* La$_2$CoNiO$_6$ (#148), (11$\bar{2}$0) surface, 10.9 Å thick film: HSE06 hybrid DFT largest local spin magnetic moment μ$_{spin}$ 1.600 Bohr magnetons
* CuAg3Bi2O6 (Pc): DFT (PBEsol) shear modulus (VRH average) 20.90 GPa, isotropic Young's modulus in the Voigt–Reuss–Hill (VRH) scheme 58.48 GPa, Voigt-Reuss-Hill Poisson ratio ν$_{VRH}$ 0.399, polycrystalline longitudinal sound velocity 3.819 km s⁻¹, S-wave velocity of the polycrystalline material 1.565 km s⁻¹, Debye temperature Θ$_D$ from the average sound velocity 215.7 K
* IrPt$_2$S$_6$ (#12), two-dimensional (2D) nanosheet, thickness of 2 layers: rVV10 electronic density of states near the Fermi level (within about 0.2 eV) 0.509 states/eV per atom
* Nb$_2$AlC MAX phase: MS-PBEl electronic density of states near the Fermi level (within about 0.4 eV) 0.362 states/eV per atom
* Pd$_2$AuZn (#123): r2SCAN meta-GGA average volume per atom 15.1 Å3/atom
* CaNiSi$_3$ (#107), (100) surface, 6.1 Å thick film: r2SCAN meta-GGA electronic density of states near the Fermi level (within about 0.2 eV) 0.466 states/eV per atom
* MgCdZn$_2$Te$_4$ (#82), neutral Cd-on-Zn antisite defect (CdZn) (site 1 of 2), 40-atom supercell, referenced to the pure elements: DFT-LDA (remark: doubtful: it includes the strain energy of another functional's geometry) formation energy 0.00 eV
* In$_2$Te (#63), (010) surface, 6.5 Å thick film: r2SCAN meta-GGA electronic density of states near the Fermi level (within about 0.2 eV) 0.343 states/eV per atom
* In$_2$Ga$_4$P$_3$Sb$_3$ (#156), neutral In-site vacancy (VIn) (next to 3 P and 1 Sb), 48-atom supercell, referenced to the pure elements: DFT-LDA (remark: doubtful: it includes the strain energy of another functional's geometry) formation energy 3.17 eV
* palmierite-type Ba$_3$P$_2$O$_8$: r2SCAN meta-GGA lattice constant a 5.613 angstrom, c 21.06 angstrom [experiment: a = 5.604 Å (single crystal, single-crystal diffraction)]
* MgYPt$_2$Si$_2$ (#164), (11$\bar{2}$0) surface, 6.3 Å thick film: MACE-MPA-0 (machine-learned potential) surface energy per unit area 1.28 J m⁻²
* HfZr$_2$NbS$_8$ (#12), two-dimensional (2D) nanosheet, thickness of 2 layers: r2SCAN meta-GGA E$_{vac}$ − E$_F$ 5.52 eV